compound  space group  functional  elastic constant C33 [GPa]  elastic constant C44 [GPa]  Poisson's ratio (Hill average)  longitudinal speed of sound in a polycrystal [km/s]  transverse speed of sound in a polycrystal [km/s]  elastic Debye temperature [K]  observed
trigonal Ta<sub>2</sub>NbP<sub>3</sub>  P-3m1  DFT-r2SCAN  254.7  137.8  0.284  5.714  3.136  411.9  -
hexagonal ZnS  -  PBEsol+D3(BJ)  164.7  26.06  0.353  5.490  2.617  330.0  C33 = 138 GPa (single crystal, ultrasonic), C44 = 29 GPa (single crystal, ultrasonic), Poisson's ratio = 0.31 (single crystal); ZnS (sphalerite, F-43m): longitudinal speed of sound = 5.38 km/s, transverse speed of sound = 2.56 km/s; ZnS (zinc blende, F-43m): Debye temperature = 329 K (from elastic constants)